{"compound": "chalcopyrite MgGeAs2", "system": "-1.2% isotropic strain within the (100) plane", "method": "HSE06", "cell volume per atom [Å^3/atom]": 24.3}
{"compound": "CdSiO3", "space_group": "P21/c", "system": "-1% uniaxial strain along [010]", "method": "HSE06", "conduction-band effective mass [m_e]": 0.39}
{"compound": "Cs2InCl5", "space_group": "P4/mmm", "system": "-0.5% uniaxial strain along [100]", "method": "PET-OMat-S (machine-learned potential)", "energy relative to the unstrained structure [meV atom⁻¹]": 0.049, "longitudinal stress in uniaxial tension (+) or compression (−) [GPa]": -0.082}
{"compound": "Ba3SiS", "space_group": "Imma", "method": "PBEsol", "cell volume per atom [Å^3/atom]": 38.6}
{"compound": "trigonal Co7PtNi2", "space_group": "P3m1, No. 156", "method": "MACE-MPA-0 (machine-learned potential)", "elastic modulus C44 [GPa]": 74.10, "Poisson's ratio ν_H in the Hill approximation": 0.298, "polycrystalline longitudinal elastic wave velocity v_l [km/s]": 5.603, "speed of sound (shear waves, polycrystal) [km/s]": 3.003, "Debye temperature from elastic wave velocities [K]": 440.9}
{"compound": "monoclinic BaBiO3", "space_group": "C2/m, No. 12", "system": "+4.5% uniaxial deformation along [001]", "method": "PBEsol", "remark": "doubtful: the gap is so narrow that the bands may be crossed or inverted", "theoretical minimum direct energy gap [eV]": 0.852}
{"compound": "orthorhombic FeCoSi", "space_group": "Pnma, No. 62", "system": "under 2.5 GPa pressure", "method": "PBEsol", "remark": "doubtful: the cells may be in different spin or electronic states, so their differences needn't come from the stated change", "change in cell volume [%]": -2.342}
{"compound": "rhombohedral C3I3N3", "space_group": "R-3c, No. 167", "system": "under 3 GPa pressure", "method": "rVV10", "conduction-band effective mass [m_e]": 0.85}
{"compound": "monoclinic Ti7MnB8", "space_group": "Cm, No. 8", "method": "PBEsol", "DOS near E_F (about ±0.4 eV) [states/eV per atom]": 0.448}
{"compound": "cubic Cu7In", "space_group": "Fm-3m, No. 225", "method": "PET-OMAD-S (machine-learned potential)", "remark": "without LO-TO splitting", "highest Γ-point phonon frequency [cm^-1]": 257}
{"compound": "cubic LiSmS2", "space_group": "Fd-3m, No. 227", "method": "PBEsol", "theoretical bandgap energy [eV]": 0.00}
{"compound": "tetragonal Zn3S2Se", "space_group": "P-4m2, No. 115", "method": "MACE-MPA-0 (machine-learned potential)", "cell volume per atom [Å^3/atom]": 21.3}
{"compound": "tetragonal Mn4NiAl5", "space_group": "P4/mmm, No. 123", "system": "-2% isotropic strain within the (100) plane", "method": "PBEsol", "magnetization M [Bohr magnetons per atom]": 0.85, "experiment": "unstrained Ni0.2Mn0.8Al (alloy, Pm-3m): saturation moment per atom = 0.62 μB (4 K, vibrating sample magnetometry)"}
{"compound": "tetragonal Sr2SnO4", "space_group": "P42/ncm, No. 138", "system": "+1.2% isotropic strain within the (001) plane", "method": "PET-OMAD-S (machine-learned potential)", "energy relative to the unstrained structure [meV atom⁻¹]": 2.126, "mean in-plane stress (negative in compression) [GPa]": 1.893}
{"compound": "monoclinic Ta2Nb5", "space_group": "C2/m, No. 12", "method": "r2SCAN", "cell volume per atom [Å^3/atom]": 18.0}
{"compound": "monoclinic SbAs3Te6", "space_group": "P21/m, No. 11", "system": "biaxially strained by +3.6% in the (001) plane, cell otherwise fixed", "method": "revTPSS", "theoretical bandgap energy [eV]": 0.39}
{"compound": "C40 WAl2", "system": "under 6 GPa pressure", "method": "LAK", "cell volume per atom [Å^3/atom]": 14.9}
{"compound": "tetragonal AgInGa5", "space_group": "P4/mmm, No. 123", "system": "-1.2% isotropic strain within the (110) plane", "method": "r2SCAN", "out-of-plane strain normal to (110) [%]": 1.977}
{"compound": "Heusler MnNi2Sb", "space_group": "Fm-3m, No. 225", "system": "+2% [001] uniaxial strain, lateral dimensions fixed", "method": "LDA", "DOS near E_F (about ±0.2 eV) [states/eV per atom]": 0.566, "mean Fermi velocity ⟨v_F⟩ [10⁵ m/s]": 4.314, "spin polarisation near the Fermi level [%]": -12.16, "highest spin moment of any atom [Bohr magnetons]": 3.814}
{"compound": "VIr4Co3", "space_group": "I4/mmm", "method": "PBEsol", "frequency of the lowest Γ-point optical mode (negative values denote imaginary frequencies) [cm^-1]": 100.3}
{"compound": "tetragonal Hf4PtPd", "space_group": "P4/mmm, No. 123", "system": "+0.75% isotropic strain within the (001) plane", "method": "r2SCAN", "out-of-plane strain normal to (001) [%]": -1.016}
{"compound": "Nb3Au2", "space_group": "I4/mmm", "system": "-1% biaxial strain in the (001) plane", "method": "TM", "DOS near E_F (about ±0.2 eV) [states/eV per atom]": 0.685}
{"compound": "rhombohedral MoPt3", "space_group": "R-3m, No. 166", "method": "HISS", "theoretical bandgap energy [eV]": 0.00}
{"compound": "tetragonal RbMg4Sb3", "space_group": "P4/mmm, No. 123", "system": "+0.5% uniaxial deformation along [001]", "method": "HSE06", "conduction-band effective mass [m_e]": 0.36}